Compound	Space group	Case	Theory	Remark	Result	experiment
NbSeS	P-3m1, no. 164	P-3m1 ordered phase, 12% dissimilar pairs	DFT-LDA	-	density of electronic states g(E) within roughly 0.4 eV on either side of the Fermi level 0.536 states/eV per atom	-
ZnPtMnTi	I-4m2, no. 119	-	DFT (r2SCAN)	-	density of electronic states g(E) within roughly 0.4 eV on either side of the Fermi level 0.551 states/eV per atom; largest local magnetic moment (spin contribution) 3.582 μ_B	-
MnRu4Pb3	I4/mmm	-0.8% biaxial strain in the (001) plane	HISS	-	density of electronic states g(E) within roughly 0.4 eV on either side of the Fermi level 0.302 states/eV per atom; largest local magnetic moment (spin contribution) 4.449 μ_B	-
Al3IrTa2	P63/mmc, no. 194	pressure: 8 GPa	WC	-	density of electronic states g(E) within roughly 0.4 eV on either side of the Fermi level 0.505 states/eV per atom	-
Al8Ni2Nb	Immm, no. 71	biaxially strained by +4.5% in the (100) plane	MN15-L	doubtful: the average over energy may be far from the value at the Fermi level itself, and can even change the other way	density of electronic states g(E) within roughly 0.4 eV on either side of the Fermi level 0.298 states/eV per atom	-
Fe3RuTi4	I4/mmm, no. 139	-	v2-sregTM	doubtful: the average over energy may be far from the value at the Fermi level itself, and can even change the other way	density of electronic states g(E) within roughly 0.4 eV on either side of the Fermi level 0.349 states/eV per atom	-
InZr6Hf	Amm2, no. 38	[001] axis strained uniaxially by -0.8%	hybrid DFT (HSE06)	-	density of electronic states g(E) within roughly 0.4 eV on either side of the Fermi level 0.930 states/eV per atom; energy difference ΔE with respect to the unstrained lattice 0.495 meV atom⁻¹; σ (uniaxial, tension positive) -0.990 GPa	-
ordered PtS0.2Se1.6Te0.2	P3m1, no. 156	-	rSCAN	-	density of electronic states g(E) within roughly 0.4 eV on either side of the Fermi level 0.248 states/eV per atom	-
Sr12Ag2TlIn	Cmmm	-	optB88-vdW	-	density of electronic states g(E) within roughly 0.4 eV on either side of the Fermi level 0.910 states/eV per atom	-
GaCu2BSe4	Ama2, no. 40	-	DFT-LDA	-	density of electronic states g(E) within roughly 0.4 eV on either side of the Fermi level 0.116 states/eV per atom	-
Pt3Ir2CuAl6	Cmmm	on the lattice of Pt3Ni2CuAl6	vdW-DF-C09	-	density of electronic states g(E) within roughly 0.4 eV on either side of the Fermi level 0.301 states/eV per atom	-
ZrInN2	Fd-3m, no. 227	-	DFT-LDA	-	density of electronic states g(E) within roughly 0.4 eV on either side of the Fermi level 0.373 states/eV per atom	-
LuBaP2O8	P-3m1, no. 164	biaxially strained by +2% in the (0001) plane	DFT (PBEsol)	-	density of electronic states g(E) within roughly 0.4 eV on either side of the Fermi level 0.792 states/eV per atom; energy difference ΔE with respect to the unstrained lattice 5.684 meV atom⁻¹; mean in-plane stress (negative in compression) 2.872 GPa	-
Hf3TiP4	P-6m2	-	DFT (r2SCAN)	-	density of electronic states g(E) within roughly 0.4 eV on either side of the Fermi level 0.309 states/eV per atom	-
In2Pu	Cmmm, no. 65	biaxially strained by +1.5% in the (100) plane	DFT (PBEsol)	not the ground state	density of electronic states g(E) within roughly 0.4 eV on either side of the Fermi level 2.529 states/eV per atom; largest local magnetic moment (spin contribution) 5.226 μ_B; energy difference ΔE with respect to the unstrained lattice 3.153 meV atom⁻¹; mean in-plane stress (negative in compression) 1.343 GPa	-
Co2WNb2Ti	I4mm, no. 107	biaxially strained by +3% in the (001) plane	hybrid DFT (HSE06)	-	density of electronic states g(E) within roughly 0.4 eV on either side of the Fermi level 0.737 states/eV per atom; energy difference ΔE with respect to the unstrained lattice 36.98 meV atom⁻¹; mean in-plane stress (negative in compression) 12.90 GPa	-
In4AuNi3Sr4	Pm, no. 6	-	DFT (PBEsol)	-	density of electronic states g(E) within roughly 0.4 eV on either side of the Fermi level 0.601 states/eV per atom	-
ordered ScLaSb0.75As0.25	Amm2, no. 38	-	DFT (r2SCAN)	-	density of electronic states g(E) within roughly 0.4 eV on either side of the Fermi level 0.904 states/eV per atom	-
ordered Hf0.8Zr0.2Se1.6Te0.4	P3m1, no. 156	pressure: 6 GPa	hybrid DFT (HSE06)	-	density of electronic states g(E) within roughly 0.4 eV on either side of the Fermi level 0.130 states/eV per atom	-
Pt3WS8	C2/m, no. 12	-	vdW-DF	-	density of electronic states g(E) within roughly 0.4 eV on either side of the Fermi level 0.256 states/eV per atom	-
CrCu2	I4/mmm	on the lattice of CrAu2	DFT (PBEsol)	-	density of electronic states g(E) within roughly 0.4 eV on either side of the Fermi level 0.594 states/eV per atom; largest local magnetic moment (spin contribution) 3.611 μ_B	-
spinel Cr2CuSe4	-	[111] axis strained uniaxially by -2.25%	LAK	-	density of electronic states g(E) within roughly 0.4 eV on either side of the Fermi level 0.301 states/eV per atom; spin polarisation in the vicinity of the Fermi level 48.79 %; largest local magnetic moment (spin contribution) 3.045 μ_B	Cr2CuSe4 (Fd-3m): ordered moment 2.64 μB (for Cr, by polarised neutron diffraction, on a single crystal)
TiTaHf2O8	C222, no. 21	-	DFT-LDA	-	density of electronic states g(E) within roughly 0.4 eV on either side of the Fermi level 0.395 states/eV per atom; spin polarisation in the vicinity of the Fermi level 55.06 %; largest local magnetic moment (spin contribution) 0.576 μ_B	-
W3Sr2O8	C2/m, no. 12	biaxially strained by -3.6% in the (010) plane	DFT (r2SCAN)	-	density of electronic states g(E) within roughly 0.4 eV on either side of the Fermi level 0.105 states/eV per atom; mean in-plane stress (negative in compression) -11.28 GPa	-
IrCoTa2Ge2	Pmc21, no. 26	biaxially strained by +1.2% in the (100) plane	r2SCAN-L	doubtful: the average over energy may be far from the value at the Fermi level itself, and can even change the other way	density of electronic states g(E) within roughly 0.4 eV on either side of the Fermi level 0.427 states/eV per atom	-
ordered TaMo0.5W0.5SiC3	Cm, no. 8	-	vdW-DF-cx	-	density of electronic states g(E) within roughly 0.4 eV on either side of the Fermi level 0.423 states/eV per atom	-
CuAg3Br8	R-3m, no. 166	-	AM05	-	density of electronic states g(E) within roughly 0.4 eV on either side of the Fermi level 0.936 states/eV per atom	-
ordered Hf0.75Ti0.25TaSi	Amm2, no. 38	biaxially strained by +1% in the (001) plane	DFT (PBEsol)	-	density of electronic states g(E) within roughly 0.4 eV on either side of the Fermi level 0.543 states/eV per atom; energy difference ΔE with respect to the unstrained lattice 3.849 meV atom⁻¹; mean in-plane stress (negative in compression) 3.593 GPa	-
WNbTe5	P21/m, no. 11	-	TM	-	density of electronic states g(E) within roughly 0.4 eV on either side of the Fermi level 0.393 states/eV per atom	-
Au4YLa3Ge4	C2/m, no. 12	-	r2SCAN+SOC	-	density of electronic states g(E) within roughly 0.4 eV on either side of the Fermi level 0.399 states/eV per atom	-
HfAl5N6	C2/m, no. 12	-	DFT (r2SCAN)	-	density of electronic states g(E) within roughly 0.4 eV on either side of the Fermi level 0.186 states/eV per atom	-
Ru11Si5	Pm-3m, no. 221	in the Fe11Si5 lattice	MS-PBEl	-	density of electronic states g(E) within roughly 0.4 eV on either side of the Fermi level 0.648 states/eV per atom	-